Computed values

## CuZr in Cm, monoclinic
LDA results
density of states N(E) averaged over approximately EF ± 0.2 eV: 1.002 states/eV per atom

## C2H6Hg2O6S2 in C2/c, monoclinic
LDA results
mh* (harmonic average over directions): 2.048 m0

## Pb5Mg2Se2Te5 in R3m
HSE06 results
volume per atom: 30.5 Å³ per atom

## Ir3Zn4 in R-3m, rhombohedral
LDA results
volume per atom: 14.4 Å³ per atom

## Hf4InNi4Sb2Tl in I-4, tetragonal
PBEsol results
remark: doubtful
me*: 0.46 m0

## Al2HfMnO6 in R3, rhombohedral
PBEsol results
remark: not the ground state; without LO-TO splitting
highest phonon wavenumber at q = 0 (without LO–TO splitting): 691 cm-1

## Cu3VS3Te in R3m
PBEsol results
me*: 1.55 m0

## SbScSe3 in Cc, monoclinic
HSEsol results
computed energy band gap: 0.71 eV

## tetragonal O4SrW, -2.4% (110) biaxial strain
HSE06 results
volume per atom: 14.5 Å³ per atom

## Ag2AuRbS2 in C2/m, monoclinic, C2/m configuration, 67% heteroatomic pairs
HSE06 results
a-axis lattice constant: 10.58 angstrom
b lattice parameter: 5.881 angstrom
length of lattice vector c: 5.967 angstrom
mass density: 5.029 g/cm^3
mean nearest-neighbor separation: 2.571 angstrom

## C6NH6Br3 in P21/m, monoclinic
HSE06@PBE results
computed direct band gap: 4.459 eV

## MgS3Se2Zn4 in I-4m2, tetragonal, at the lattice parameters of CdZn4S3Se2
r2SCAN results
mh* (harmonic average over directions): 0.415 m0

## Ca2Rh3Zn in R-3m, +2% uniaxial strain along [0001]
r2SCAN results
volume per atom: 17.9 Å³ per atom

## AlN in Fm-3m, -1% uniaxial strain along [110]
PBEsol results
volume per atom: 8.2 Å³ per atom
observed: unstrained AlN (P63mc): volume 10.43 Å³/atom (diffraction)

## C20H12N4S4 in C2/c, monoclinic, under an applied pressure of 3 GPa
r2SCAN results
computed direct band gap: 1.303 eV

## Al4CoCuNb2 in R-3m, rhombohedral
r2SCAN results
density of states N(E) averaged over approximately EF ± 0.2 eV: 0.649 states/eV per atom